DFT results

Rb2PdF2Cl2 (Cmmm, #65), Pd(i)^{×}, periodic cell with 28 atoms by PBEsol (remark: doubtful: the moment doesn't fit the electron count, so bands are partly filled on this k-mesh) → calculated largest gap near EF 1.113 eV, calculated gap between the highest occupied and lowest unoccupied levels 0.000 eV
NaBaIrH6 (F-43m, #216), Mn(Ir), 1 in every 4 substituted by MS0 → calculated largest gap near EF 2.553 eV
YMn3Al4O12 (Im-3), Pb substituting for Mn, 1 in 6 by mTASK (remark: not the ground state; doubtful: the cells may be in different spin or electronic states, so their differences needn't come from the stated change) → calculated largest gap near EF 2.096 eV, calculated gap between the highest occupied and lowest unoccupied levels 0.251 eV
ilmenite-type ZnSnO3 by MS0 → calculated largest gap near EF 1.988 eV, calculated gap between the highest occupied and lowest unoccupied levels 1.988 eV [expt.: optical gap 3.7 eV (at an unstated temperature, by optical absorption)]
Sr2SnO4 (Cmce) by HSE06 → calculated largest gap near EF 4.671 eV, calculated gap between the highest occupied and lowest unoccupied levels 4.671 eV [expt.: optical gap 4.6 eV (roughly, at an unstated temperature, by optical absorption)]
HfGe3O8 (P2/m, #10) by B1WC → calculated largest gap near EF 3.173 eV, calculated gap between the highest occupied and lowest unoccupied levels 3.173 eV
Fr2TlTaO4 (Imm2, #44) by DD-RSH-CAM → calculated largest gap near EF 6.229 eV, calculated gap between the highest occupied and lowest unoccupied levels 6.229 eV
Cu2ZnSnO4 (C2/m) by OFR2 → calculated largest gap near EF 0.474 eV, calculated gap between the highest occupied and lowest unoccupied levels 0.474 eV
PtGeS2Se (C2/m, #12), P(S) (2-fold site), P doping level: 8.33% by PBEsol (remark: doubtful) → calculated largest gap near EF 0.530 eV
kesterite-type Cu2ZnGeS4, Ni(Ge), 1 in every 5 substituted by PBEsol+U → calculated largest gap near EF 0.408 eV, calculated gap between the highest occupied and lowest unoccupied levels 0.000 eV [expt.: undoped Cu2ZnGeS4 (I-4): band gap 2.07 eV (300 K, optical transmission)]
In2Si2O7 (Fd-3m), Re substituting for In, 1 in 8 by PBEsol → calculated largest gap near EF 2.011 eV, calculated gap between the highest occupied and lowest unoccupied levels 0.000 eV
Na3Ca3AlAs4 (P63mc, #186) by r2SCAN50 → calculated largest gap near EF 3.603 eV, calculated gap between the highest occupied and lowest unoccupied levels 3.603 eV
In5Ga3As8 (P3m1, #156), Ga(In)^{×} (site 3 of 3), periodic cell with 32 atoms by HISS → calculated largest gap near EF 0.738 eV, calculated gap between the highest occupied and lowest unoccupied levels 0.738 eV
Li2TlSbBr6 (R-3, #148), Se(Br), 1 in every 18 substituted by HSE06 → calculated largest gap near EF 2.695 eV, calculated gap between the highest occupied and lowest unoccupied levels 0.000 eV
rhombohedral KNbO3, Se(O), 1 in every 21 substituted by HSE06 → calculated largest gap near EF 2.569 eV, calculated gap between the highest occupied and lowest unoccupied levels 2.569 eV
InGeI3 (Cmcm, #63), V(I)^{×} (site 2 of 2), periodic cell with 30 atoms by B3PW91 → calculated largest gap near EF 1.944 eV, maximum atom-resolved spin moment 0.104 Bohr magnetons
As2S5 (C2/c, #15), Se(S) (site 2 of 3), Se doping level: 10% by HSE06+D3(BJ) → calculated largest gap near EF 1.934 eV, calculated gap between the highest occupied and lowest unoccupied levels 1.934 eV [expt.: undoped As2S5 (amorphous): optical gap 2.2 eV (optical absorption edge)]
La2GeBr2 (P-3m1), P substituting for Ge, 1 in 7 by r2SCAN+D3(BJ) → calculated largest gap near EF 0.590 eV, calculated gap between the highest occupied and lowest unoccupied levels 0.000 eV
Cs3RbAg2Bi2 (Pm) by HISS+SOC → calculated largest gap near EF 1.151 eV, calculated gap between the highest occupied and lowest unoccupied levels 1.151 eV, Hill-averaged shear modulus GH 5.37 GPa, E_Hill 14.19 GPa, Poisson's ratio (Hill) 0.320
ScIn2AlN4 (Amm2), neutral In interstitial, 32-atom cell by r²SCAN → calculated largest gap near EF 1.135 eV, calculated gap between the highest occupied and lowest unoccupied levels 0.000 eV
Li3SbO4 (P2/c, #13), S(O) (6-fold site), S doping level: 6.25% by WC → calculated largest gap near EF 1.994 eV, calculated gap between the highest occupied and lowest unoccupied levels 1.994 eV
CsSnFBr2 (P-1, #2), V(Br)^{×} (site 1 of 2), periodic cell with 30 atoms by r²SCAN → calculated largest gap near EF 1.734 eV, calculated gap between the highest occupied and lowest unoccupied levels 1.029 eV
Ag2CdGeS4 (I-42m, #121) by DD-RSH-CAM → calculated largest gap near EF 2.068 eV, calculated gap between the highest occupied and lowest unoccupied levels 2.068 eV [expt.: Ag2CdGeS4 (orthorhombic, Pna2_1, Pna21): band gap 2.32 eV]
Cd3Hg2Te5 (Cm, #8), Cd(i)^{×}, periodic cell with 30 atoms by HSE06 → calculated largest gap near EF 0.680 eV, calculated gap between the highest occupied and lowest unoccupied levels 0.680 eV
Ge6SSe4Te (P3m1, #156) by PBEsol → calculated largest gap near EF 0.249 eV, calculated gap between the highest occupied and lowest unoccupied levels 0.249 eV
In7GaSe7S (Pm) by EV93 → calculated largest gap near EF 1.010 eV, calculated gap between the highest occupied and lowest unoccupied levels 1.010 eV
Mg2AsPO7 (Cm, #8), V(O)^{×} (site 2 of 5), periodic cell with 55 atoms by RS-DDH → calculated largest gap near EF 7.421 eV, calculated gap between the highest occupied and lowest unoccupied levels 7.421 eV
K2NiF4-type Ba2SnO4, Mo(Sn), 1 in every 5 substituted by r²SCAN → calculated largest gap near EF 2.246 eV
CsHg2InTe4 (I222, #23) by LDA → calculated largest gap near EF 1.268 eV, calculated gap between the highest occupied and lowest unoccupied levels 1.268 eV
Cd4Zn4S3Se5 (P3m1, #156), Cu(Zn) (site 2 of 4), 1 in every 12 substituted by HSE06 (remark: doubtful: a missing or small moment may come from starting with too little spin, or none) → calculated largest gap near EF 1.700 eV, total spin magnetic moment of the cell 0.000 Bohr magnetons, maximum atom-resolved spin moment 0.000 Bohr magnetons
HgZnSSe (Pm, #6), V(S)^{×} (next to 3 Hg and 1 Zn), periodic cell with 32 atoms by HSE06 → calculated largest gap near EF 1.780 eV, calculated gap between the highest occupied and lowest unoccupied levels 1.780 eV
Al2S3 (C2/m, #12), V(S)^{×} (site 2 of 3), periodic cell with 60 atoms by HSE06 → calculated largest gap near EF 1.814 eV, calculated gap between the highest occupied and lowest unoccupied levels 1.814 eV [expt.: undoped Al2S3 (wurtzite): band gap 4.1 eV (298 K)]